[HSE] AuCu2In in No. 119: electronic density of states near the Fermi level (within about 0.2 eV) = 0.258 states/eV per atom, mean Fermi velocity ⟨v_F⟩ = 12.38 10⁵ m/s
[PET-OMat-S (machine-learned potential)] ordered GaSb0.4As0.6 in No. 119 (remark: without LO-TO splitting): top zone-centre optical mode = 245 1/cm
[GGA-PBEsol] BeHgZn2S4 in R3m, -0.75% uniaxial strain along [1-100] (remark: without LO-TO splitting): top zone-centre optical mode = 591 1/cm
[LAK] zinc-blende gallium nitride in No. 216, +1% biaxial strain in the (110) plane: atomic volume = 12 Å³ per atom; vs measured: unstrained GaN (P63mc): volume 11.52 Å³/atom (diffraction)
[HSE] TiGeSi2O8 in No. 71, -0.8% biaxial strain in the (001) plane: calculated energy gap = 3.5 eV
[r²SCAN] Ta2InC in No. 160: calculated energy gap = 0.0 eV
[r2SCAN+SOC] PdAu3 in No. 139: electronic density of states near the Fermi level (within about 0.2 eV) = 0.315 states/eV per atom, mean Fermi velocity ⟨v_F⟩ = 9.344 10⁵ m/s
[GGA-PBEsol] K2CrOCl5 in No. 8: atomic volume = 26 Å³ per atom
[LAK] La3YS6 in No. 156: calculated direct band gap = 2.857 eV
[MACE-MPA-0 (machine-learned potential)] TaCo3 in Pmmn (remark: without LO-TO splitting): top zone-centre optical mode = 241 1/cm
[HSE] Sn2AsSe in No. 166 (remark: without LO-TO splitting): top zone-centre optical mode = 149 1/cm
[rev-vdW-DF2] KTlPdClBr3 in No. 6: atomic volume = 33 Å³ per atom
[HSE] CaSnC4N4S4 in No. 5, on the lattice of CaPbC4N4S4 (remark: doubtful: two programs disagree under PBEsol): ⟨d_NN⟩ (Sn site, 8-fold coordination) = 2.985 Å
[GGA-PBEsol] CuSiAsTe in No. 160 (remark: without LO-TO splitting): top zone-centre optical mode = 355 1/cm
[r²SCAN] Hg2Cd2Se3Te in No. 6: G_H = 13.44 GPa, Hill Young's modulus E_H = 36.81 GPa, ν (Hill average) = 0.369, polycrystalline longitudinal elastic wave velocity v_l = 3.115 km s⁻¹, transverse sound velocity v_t of the polycrystalline aggregate = 1.417 km s⁻¹, Debye temperature from elastic wave velocities = 151.9 K
[MACE-MPA-0 (machine-learned potential)] HfTiGe2O8 in No. 82: mixing enthalpy with respect to I41/a HfGeO4 and I41/a TiGeO4 = 15.93 meV per atom